Calculated properties

r²SCAN+U run on Fe2O3 [Pna21] finished: maximum magnetic moment on an individual atom = 3.90 μB, saturation magnetization = 0.00 T, FM stabilisation energy against the most favourable competing order = -234.4 meV per magnetic atom; vs experiment: Fe2O3 (Pna21): ordered moment 3.7 μB (nanostructure, for Fe, neutron powder diffraction at 200 K), saturation moment per atom 0.09378 μB (nanostructure, 5 K, SQUID magnetometry)
r²SCAN+U run on Fe₃VO₆ [No. 1] finished: V/N = 11 Å^3/atom